First-principles data

- Zr6CN5 in P-3m1: PET-MAD-S 1.6 (machine-learned potential) (remark: without LO-TO splitting) highest phonon wavenumber at q = 0 (without LO–TO splitting) 556 1/cm
- zincblende cadmium sulfide, +1% uniaxial strain along [001]: GGA-PBEsol (remark: without LO-TO splitting) highest phonon wavenumber at q = 0 (without LO–TO splitting) 236 1/cm; vs experiment: CdS (F-43m): highest zone-centre phonon = 246 cm⁻¹ (film, 4.1 nm, 100 K, in situ resonant Raman)